compound; space group; method; remark; mean atomic volume [Å³/atom]; experiment
ZrSn₃Se₇S; Cm; LDA; -; 24.2; -
MnWCoNi; Fmmm; MACE-MPA-0 (machine-learned potential); -; 12.3; -
TlBiCl4; Cmmm; PBEsol; -; 34.1; -
SnGeSi₆; Cm; r2SCAN; -; 22.0; -
CrNbC₂; P6̄m2; r2SCAN; -; 9.9; -
PbSnI₆; R3; MACE-MPA-0+D3(BJ) (machine-learned potential); -; 41.5; -
CuAl₃; Pm3̄m; PBE; -; 15.2; -
NaLaHfSnO₆; I4̄; PBEsol; -; 13.0; -
TiHfCN; R3m; PET-MAD-S 1.6 (machine-learned potential); -; 11.0; -
GeSc2Se2Te2; Imm2; PET-OMAD-S (machine-learned potential); -; 25.4; -
Rb₃Au₃Sb₂; R3̄m; LDA; -; 29.3; volume = 32.49 Å³/atom (diffraction)
lithium iron arsenide (LiFeAs); P4/nmm; SevenNet-l3i5 (machine-learned potential); doubtful: it relaxed to a cell whose proportions differ from the given one's by over 8%; 15.1; volume = 14.94 Å³/atom (100 K, diffraction)
CDA (CsH₂AsO₄); P2₁/m; r2SCAN+rVV10; -; 14.8; CsH2AsO4 (Fdd2): volume = 15.72 Å³/atom (diffraction)
In₂GaAl₃P₆; P31m; SevenNet-0 (machine-learned potential); -; 22.5; -
Te₂Se; C2; PBE+D3; -; 31.0; -
Na₅InSe₄; P2₁/m; vdW-DF-cx; -; 26.7; -